Computed values

Task: estimate the DFT (r2SCAN) result for Hf2ZrTi3N6 in C2/m (at 12 GPa).
Answer: V/N 10.2 Å³ per atom

Q: What does hybrid DFT (HSE06) give for Bi$_2$O$_2$Te in I4/mmm, No. 139 ((110)-plane biaxial strain: +1.6%)?
A: The V/N is 20.5 Å³ per atom.

Q: What does DFT (r2SCAN) give for RbScGeBr$_3$Cl$_3$ in P1, No. 1?
A: The V/N is 33.8 Å³ per atom.

Task: estimate the optPBE-vdW result for Ba2HFI2 in P-4m2.
Answer: V/N 29.5 Å³ per atom

Task: estimate the vdW-DF result for LaMn$_2$GeSi in I4mm, No. 107.
Answer: V/N 18.7 Å³ per atom

Task: estimate the DFT (r2SCAN) result for TaNbWMo in F-43m.
Answer: V/N 16.8 Å³ per atom

Task: estimate the DFT (r2SCAN) result for Sr2Pb in Fm-3m.
Answer: V/N 43.6 Å³ per atom
In experiments on Sr2Pb (Pnma), the volume is 38.47 Å³/atom (diffraction).

Task: estimate the DFT-LDA result for Ni$_3$Sn$_4$ in C2/m, No. 12.
Answer: V/N 16.9 Å³ per atom
In the lab, Ni3Sn4 (C2/m) shows a volume of 17.86 Å³/atom (diffraction).

Q: What does SevenNet-0 (machine-learned potential) give for ZrV$_2$B$_2$ in I4/mmm, No. 139?
A: The V/N is 11.5 Å³ per atom.

Task: estimate the DFT (r2SCAN) result for WPd$_2$Ag in P4/mmm, No. 123.
Answer: V/N 15.5 Å³ per atom

Task: estimate the DFT (PBEsol) result for CoNi$_3$Cu$_2$Sn$_2$ in Fmmm, No. 69.
Answer: V/N 12.7 Å³ per atom

Task: estimate the DFT (PBEsol) result for Ga$_4$P$_2$AsSb in P3m1, No. 156 (uniaxial strain ε = +2% along [1$\bar{1}$00]).
Answer: V/N 22.9 Å³ per atom